DFT-r2SCAN predicts that Ta7Co in #229 has a density of electronic states g(E) within roughly 0.2 eV on either side of the Fermi level of 1.017 states/eV per atom.
DFT-r2SCAN gives Pd5AuCu8 in #38 (at 10 GPa) a maximum distance from Cu to its first-shell neighbors of 2.809 angstrom and a dilatation ΔV/V of -5.000 %.
DFT-PBEsol gives TiPtAg2 in P21/m an average volume per atom of 16 A^3/atom.
MACE-MPA-0 (machine-learned potential) gives SbInO3 in Cm (remark: without LO-TO splitting) a top zone-centre optical mode of 632 1/cm.
DFT-r2SCAN predicts that LaCdIn2Al4 in #123 (+1.5% uniaxial strain parallel to [110]) has a unit-cell parameter a of 4.813 angstrom, a c of 8.057 angstrom, a volumetric mass density of 5.241 g/cc, a nearest-neighbor distance averaged over all atoms of 2.835 angstrom, a shortest La nearest-neighbour distance of 3.594 angstrom and a maximum distance from La to its first-shell neighbors of 4.029 angstrom.
PET-OMat-S (machine-learned potential) gives K4PtP2 in #166 a stiffness matrix element C44 of 5.45 GPa, a Poisson's ratio from the Hill-averaged bulk and shear moduli of 0.302, a polycrystalline longitudinal sound velocity of 3.103 km s⁻¹, a speed of sound (shear waves, polycrystal) of 1.652 km s⁻¹ and a Debye temperature (elastic) of 168.6 K.
DFT-PBEsol predicts that Fe4ZnGa in #12 (uud spin arrangement) has a magnetic moment per atom of 0.5 μB per atom.
DFT-r2SCAN predicts that Sm2NiZnO6 in #12 has a density of electronic states g(E) within roughly 0.2 eV on either side of the Fermi level of 0.933 states/eV per atom, a spin polarisation near the Fermi level of 100 % and a highest spin magnetic moment among all atomic sites of 4.890 μ_B.
PBEsol+DMFT gives Fe4NiGa2 in #166 a largest paramagnetic-state d-shell local moment at long times of 1.988 μ_B and a largest instantaneous d-shell magnetic moment of 2.427 μ_B.
DFT-PBEsol gives Al2GeS in #122 a m_e* of 0.31 mₑ.
DFT (LDA) predicts that Ti3SnN in Cmcm has a theoretical E_g of 0.0 eV.
DFT-PBEsol predicts that Mg5ZnSSe5 in #146 has a m_e* of 0.18 mₑ.
DFT-PBEsol gives LaTaO4 in #61 a heat of formation of -3.3 eV per atom.
TM gives ordered CdS0.8Se0.2 in #87 (-1% uniaxial strain parallel to [001]) an E_onset (α = 10 μm⁻¹) of 2.656 eV, an optical reflectivity at a wavelength of 589 nm of 30.67 %, an index of refraction n for 589 nm light of 3.476, an imaginary refractive index (589 nm) of 0.145, an index of refraction n for 193 nm light of 1.574 and an imaginary refractive index (193 nm) of 1.889.
DFT-r2SCAN gives ordered RhIn0.25Al0.75 in #123 (ε_biax = -1% in the (001) plane) a unit-cell parameter a of 4.225 angstrom, a c of 6.301 angstrom, a volumetric mass density of 8.966 g/cc, a nearest-neighbor distance averaged over all atoms of 2.610 angstrom, a shortest Al nearest-neighbour distance of 2.584 angstrom and a maximum distance from Al to its first-shell neighbors of 3.151 angstrom.
r2SCAN+D4 gives CClN in #160 a m_e* of 1.05 mₑ.
GLLB-SC predicts that As2SO2 in #5 (+4.5% (001) biaxial strain, out-of-plane dimension fixed) has a m_e* of 1.03 mₑ.
DFT-PBEsol gives CaTiN2 in #156 an average volume per atom of 12 A^3/atom. Measurements on CaTiN2 (Pmmn) find a volume of 13.41 Å³/atom (293 K, diffraction).
DFT-HSE06 gives Cu5RuAl6 in #65 a bulk modulus of 137 GPa.
DFT-PBEsol gives BaIr2Ga5 in #71 (+4.5% shear, axes [001] and [100]) a density of electronic states g(E) within roughly 0.2 eV on either side of the Fermi level of 0.450 states/eV per atom, an E(ε) − E(0) of 4.116 meV/atom and a tangential stress of 1.476 GPa.
DFT-PBEsol gives Nb5CrMn4 in #123 (ε_biax = -3% in the (001) plane) a unit-cell parameter a of 2.944 angstrom, a c of 15.51 angstrom, a volumetric mass density of 9.095 g/cc, a nearest-neighbor distance averaged over all atoms of 2.593 angstrom, a shortest Cr nearest-neighbour distance of 2.606 angstrom and a maximum distance from Cr to its first-shell neighbors of 2.606 angstrom.
r2SCAN+SOC gives TeBr in #2 a direction-averaged hole mass m_h (harmonic mean) of 1.746 mₑ.
DFT-r2SCAN gives ordered La2Zn0.5Cd0.5As4 in #121 (+1.5% uniaxial strain parallel to [100]) an average volume per atom of 25 A^3/atom.
DFT (LDA) gives Ca5Ga4Sn in #123 an average volume per atom of 23 A^3/atom.